[DFT-r2SCAN] CuHg2AlS4 (I-4): lattice thermal conductivity along the most conductive direction at 300 K (BTE, r2SCAN) = 0.91 W/m·K
[DFT-r2SCAN] Ra2ZrSi2O8 (C2/m): lattice thermal conductivity along the most conductive direction at 300 K (BTE, r2SCAN) = 3.44 W/m·K
[DFT-r2SCAN] BaCu2O4 (Cmmm), temperature: 300: lattice thermal conductivity along the most conductive direction at 300 K (BTE, r2SCAN) = 26.83 W/m·K, average LTC at 300 K excluding isotope scattering, from r2SCAN Boltzmann transport calculations = 12.55 W/m·K, 4-phonon to total scattering rate ratio for heat-carrying modes (phonon BTE, r2SCAN, 300 K) = 9.3 %, cutoff MFP giving half of the total lattice thermal conductivity at 300 K by the BTE with the r2SCAN meta-GGA = 14.0 nm, κL along a at 300 K (BTE, r2SCAN) = 26.83 W/m·K, lattice thermal cond. κ_latt ∥ b (T = 300 K, r2SCAN, Boltzmann eq.) = 4.26 W/m·K
[DFT-r2SCAN] Ca2Mg(CO3)3 (P31c): lattice thermal conductivity along the most conductive direction at 300 K (BTE, r2SCAN) = 2.20 W/m·K
[r2SCAN+rVV10] stannite CuZn2GaSe4, temperature: 300: lattice thermal conductivity along the most conductive direction at 300 K (BTE, r2SCAN) = 10.41 W/m·K, average LTC at 300 K excluding isotope scattering, from r2SCAN Boltzmann transport calculations = 10.19 W/m·K, 4-phonon to total scattering rate ratio for heat-carrying modes (phonon BTE, r2SCAN, 300 K) = 14.2 %, cutoff MFP giving half of the total lattice thermal conductivity at 300 K by the BTE with the r2SCAN meta-GGA = 161.6 nm, κL along a at 300 K (BTE, r2SCAN) = 9.80 W/m·K, lattice thermal cond. κ_latt ∥ b (T = 300 K, r2SCAN, Boltzmann eq.) = 9.80 W/m·K
[DFT-r2SCAN] MgSn2O5 (Cmcm): lattice thermal conductivity along the most conductive direction at 300 K (BTE, r2SCAN) = 11.99 W/m·K
[DFT-r2SCAN] Li2BeSiO4 (I-4), temperature: 300: lattice thermal conductivity along the most conductive direction at 300 K (BTE, r2SCAN) = 32.92 W/m·K, average LTC at 300 K excluding isotope scattering, from r2SCAN Boltzmann transport calculations = 30.39 W/m·K, 4-phonon to total scattering rate ratio for heat-carrying modes (phonon BTE, r2SCAN, 300 K) = 4.0 %, cutoff MFP giving half of the total lattice thermal conductivity at 300 K by the BTE with the r2SCAN meta-GGA = 49.0 nm, κL along a at 300 K (BTE, r2SCAN) = 27.99 W/m·K, lattice thermal cond. κ_latt ∥ b (T = 300 K, r2SCAN, Boltzmann eq.) = 27.99 W/m·K
[DFT-r2SCAN] Ba2Hf7O16 (R-3): lattice thermal conductivity along the most conductive direction at 300 K (BTE, r2SCAN) = 6.12 W/m·K
[DFT-r2SCAN] KInSiTe4 (I222), temperature: 300: lattice thermal conductivity along the most conductive direction at 300 K (BTE, r2SCAN) = 1.67 W/m·K, average LTC at 300 K excluding isotope scattering, from r2SCAN Boltzmann transport calculations = 0.81 W/m·K, 4-phonon to total scattering rate ratio for heat-carrying modes (phonon BTE, r2SCAN, 300 K) = 19.9 %, cutoff MFP giving half of the total lattice thermal conductivity at 300 K by the BTE with the r2SCAN meta-GGA = 14.2 nm, κL along a at 300 K (BTE, r2SCAN) = 0.33 W/m·K, lattice thermal cond. κ_latt ∥ b (T = 300 K, r2SCAN, Boltzmann eq.) = 0.39 W/m·K
[DFT-r2SCAN] Cu2CdGeTe2S2 (C2): lattice thermal conductivity along the most conductive direction at 300 K (BTE, r2SCAN) = 3.84 W/m·K
[DFT-r2SCAN] Be2Al2CSe3 (P-4m2), temperature: 300: lattice thermal conductivity along the most conductive direction at 300 K (BTE, r2SCAN) = 57.36 W/m·K, average LTC at 300 K excluding isotope scattering, from r2SCAN Boltzmann transport calculations = 62.70 W/m·K, 4-phonon to total scattering rate ratio for heat-carrying modes (phonon BTE, r2SCAN, 300 K) = 4.0 %, cutoff MFP giving half of the total lattice thermal conductivity at 300 K by the BTE with the r2SCAN meta-GGA = 132.1 nm, κL along a at 300 K (BTE, r2SCAN) = 57.36 W/m·K, lattice thermal cond. κ_latt ∥ b (T = 300 K, r2SCAN, Boltzmann eq.) = 57.36 W/m·K
[r2SCAN+rVV10] NaLaO2 (I4_1/amd), temperature: 300: lattice thermal conductivity along the most conductive direction at 300 K (BTE, r2SCAN) = 5.07 W/m·K, average LTC at 300 K excluding isotope scattering, from r2SCAN Boltzmann transport calculations = 4.94 W/m·K, 4-phonon to total scattering rate ratio for heat-carrying modes (phonon BTE, r2SCAN, 300 K) = 17.0 %, cutoff MFP giving half of the total lattice thermal conductivity at 300 K by the BTE with the r2SCAN meta-GGA = 38.2 nm, κL along a at 300 K (BTE, r2SCAN) = 5.07 W/m·K, lattice thermal cond. κ_latt ∥ b (T = 300 K, r2SCAN, Boltzmann eq.) = 5.07 W/m·K
[DFT-r2SCAN] thortveitite-type Y2Si2O7, temperature: 300: lattice thermal conductivity along the most conductive direction at 300 K (BTE, r2SCAN) = 11.30 W/m·K, average LTC at 300 K excluding isotope scattering, from r2SCAN Boltzmann transport calculations = 8.84 W/m·K, 4-phonon to total scattering rate ratio for heat-carrying modes (phonon BTE, r2SCAN, 300 K) = 13.6 %, cutoff MFP giving half of the total lattice thermal conductivity at 300 K by the BTE with the r2SCAN meta-GGA = 37.8 nm, κL along a at 300 K (BTE, r2SCAN) = 11.29 W/m·K, lattice thermal cond. κ_latt ∥ b (T = 300 K, r2SCAN, Boltzmann eq.) = 6.38 W/m·K [measured: thermal conductivity 5.4 W/(m K) (295 K)]
[DFT-r2SCAN] AlSnPO6 (P312), temperature: 300, grain: 20: lattice thermal conductivity along the most conductive direction at 300 K (BTE, r2SCAN) = 29.85 W/m·K, average LTC at 300 K excluding isotope scattering, from r2SCAN Boltzmann transport calculations = 30.80 W/m·K, 4-phonon to total scattering rate ratio for heat-carrying modes (phonon BTE, r2SCAN, 300 K) = 1.7 %, cutoff MFP giving half of the total lattice thermal conductivity at 300 K by the BTE with the r2SCAN meta-GGA = 103.2 nm, κL along a at 300 K (BTE, r2SCAN) = 29.85 W/m·K, lattice thermal cond. κ_latt ∥ b (T = 300 K, r2SCAN, Boltzmann eq.) = 29.85 W/m·K
[DFT-r2SCAN] BaSiO3 (R-3m): lattice thermal conductivity along the most conductive direction at 300 K (BTE, r2SCAN) = 5.80 W/m·K
[DFT-r2SCAN] Cs3KSnO4 (P2_1/c), temperature: 300: lattice thermal conductivity along the most conductive direction at 300 K (BTE, r2SCAN) = 0.64 W/m·K, average LTC at 300 K excluding isotope scattering, from r2SCAN Boltzmann transport calculations = 0.61 W/m·K, 4-phonon to total scattering rate ratio for heat-carrying modes (phonon BTE, r2SCAN, 300 K) = 14.0 %, cutoff MFP giving half of the total lattice thermal conductivity at 300 K by the BTE with the r2SCAN meta-GGA = 12.9 nm, κL along a at 300 K (BTE, r2SCAN) = 0.57 W/m·K, lattice thermal cond. κ_latt ∥ b (T = 300 K, r2SCAN, Boltzmann eq.) = 0.62 W/m·K
[DFT-r2SCAN] Ba3(AsO4)2 (R-3m), temperature: 300: lattice thermal conductivity along the most conductive direction at 300 K (BTE, r2SCAN) = 1.51 W/m·K, average LTC at 300 K excluding isotope scattering, from r2SCAN Boltzmann transport calculations = 1.42 W/m·K, 4-phonon to total scattering rate ratio for heat-carrying modes (phonon BTE, r2SCAN, 300 K) = 23.3 %, cutoff MFP giving half of the total lattice thermal conductivity at 300 K by the BTE with the r2SCAN meta-GGA = 6.6 nm, κL along a at 300 K (BTE, r2SCAN) = 1.37 W/m·K, lattice thermal cond. κ_latt ∥ b (T = 300 K, r2SCAN, Boltzmann eq.) = 1.37 W/m·K
[DFT-r2SCAN] Ba2Ge (Fm-3m), temperature: 300: lattice thermal conductivity along the most conductive direction at 300 K (BTE, r2SCAN) = 2.23 W/m·K, average LTC at 300 K excluding isotope scattering, from r2SCAN Boltzmann transport calculations = 2.24 W/m·K, 4-phonon to total scattering rate ratio for heat-carrying modes (phonon BTE, r2SCAN, 300 K) = 9.7 %, cutoff MFP giving half of the total lattice thermal conductivity at 300 K by the BTE with the r2SCAN meta-GGA = 33.1 nm, κL along a at 300 K (BTE, r2SCAN) = 2.23 W/m·K, lattice thermal cond. κ_latt ∥ b (T = 300 K, r2SCAN, Boltzmann eq.) = 2.23 W/m·K
[DFT-r2SCAN] Ga2AlN3 (Cmc2_1): lattice thermal conductivity along the most conductive direction at 300 K (BTE, r2SCAN) = 123.90 W/m·K, increase in κL from natural abundance to isotopically pure at 300 K in r2SCAN = 6.0 %
[DFT-r2SCAN] Be2Nb2O7 (P-1), temperature: 300: lattice thermal conductivity along the most conductive direction at 300 K (BTE, r2SCAN) = 11.07 W/m·K, average LTC at 300 K excluding isotope scattering, from r2SCAN Boltzmann transport calculations = 9.69 W/m·K, 4-phonon to total scattering rate ratio for heat-carrying modes (phonon BTE, r2SCAN, 300 K) = 9.3 %, cutoff MFP giving half of the total lattice thermal conductivity at 300 K by the BTE with the r2SCAN meta-GGA = 50.7 nm, κL along a at 300 K (BTE, r2SCAN) = 9.04 W/m·K, lattice thermal cond. κ_latt ∥ b (T = 300 K, r2SCAN, Boltzmann eq.) = 10.57 W/m·K
[DFT-r2SCAN] ordered NaTa0.5Nb0.5O2 (P-6m2), temperature: 300: lattice thermal conductivity along the most conductive direction at 300 K (BTE, r2SCAN) = 44.78 W/m·K, average LTC at 300 K excluding isotope scattering, from r2SCAN Boltzmann transport calculations = 31.18 W/m·K, 4-phonon to total scattering rate ratio for heat-carrying modes (phonon BTE, r2SCAN, 300 K) = 5.0 %, cutoff MFP giving half of the total lattice thermal conductivity at 300 K by the BTE with the r2SCAN meta-GGA = 49.5 nm, κL along a at 300 K (BTE, r2SCAN) = 44.78 W/m·K, lattice thermal cond. κ_latt ∥ b (T = 300 K, r2SCAN, Boltzmann eq.) = 44.78 W/m·K
[DFT-r2SCAN] BeGa2O4 (R-3), temperature: 300: lattice thermal conductivity along the most conductive direction at 300 K (BTE, r2SCAN) = 19.44 W/m·K, average LTC at 300 K excluding isotope scattering, from r2SCAN Boltzmann transport calculations = 14.36 W/m·K, 4-phonon to total scattering rate ratio for heat-carrying modes (phonon BTE, r2SCAN, 300 K) = 4.6 %, cutoff MFP giving half of the total lattice thermal conductivity at 300 K by the BTE with the r2SCAN meta-GGA = 110.4 nm, κL along a at 300 K (BTE, r2SCAN) = 11.61 W/m·K, lattice thermal cond. κ_latt ∥ b (T = 300 K, r2SCAN, Boltzmann eq.) = 11.61 W/m·K
[DFT-r2SCAN] Al4Si4C7 (R-3m), temperature: 300: lattice thermal conductivity along the most conductive direction at 300 K (BTE, r2SCAN) = 83.64 W/m·K, average LTC at 300 K excluding isotope scattering, from r2SCAN Boltzmann transport calculations = 71.99 W/m·K, 4-phonon to total scattering rate ratio for heat-carrying modes (phonon BTE, r2SCAN, 300 K) = 4.1 %, cutoff MFP giving half of the total lattice thermal conductivity at 300 K by the BTE with the r2SCAN meta-GGA = 110.0 nm, κL along a at 300 K (BTE, r2SCAN) = 83.64 W/m·K, lattice thermal cond. κ_latt ∥ b (T = 300 K, r2SCAN, Boltzmann eq.) = 83.64 W/m·K
[r2SCAN+rVV10] BaGe2Te5 (I-42d), temperature: 300: lattice thermal conductivity along the most conductive direction at 300 K (BTE, r2SCAN) = 0.22 W/m·K, average LTC at 300 K excluding isotope scattering, from r2SCAN Boltzmann transport calculations = 0.20 W/m·K, 4-phonon to total scattering rate ratio for heat-carrying modes (phonon BTE, r2SCAN, 300 K) = 19.5 %, cutoff MFP giving half of the total lattice thermal conductivity at 300 K by the BTE with the r2SCAN meta-GGA = 3.4 nm, κL along a at 300 K (BTE, r2SCAN) = 0.22 W/m·K, lattice thermal cond. κ_latt ∥ b (T = 300 K, r2SCAN, Boltzmann eq.) = 0.22 W/m·K